Computed values

Crystal; Symmetry; Case; Functional; Result; experimental value
Nb4C2SeSTe2; Cm; +0.5% biaxial strain in the (100) plane; r2SCAN+D3(BJ); "lattice constant a 19.36 Å; lattice constant b 3.366 Å; lattice constant c 5.822 Å; density 6.990 g/cm³; mean distance to the nearest neighbour 2.421 Å; shortest distance from Se to its first shell of neighbours 2.612 Å"; -
CsCl-type BaTe; -; biaxially strained by -1.5% in the (001) plane; vdW-DF-cx; volume 36.1 Å³/atom; unstrained BaTe (Fm-3m): volume 42.62 Å³/atom (diffraction)
monoclinic Rb₂NaInBr₄; P2/m, No. 10; -; HSE; calculated band gap 3.62 eV; -
tetragonal Ca₂MoInN; P4/mmm, No. 123; -; HSE; lowest optical phonon at the zone centre (negative if imaginary) 32.83 cm⁻¹; -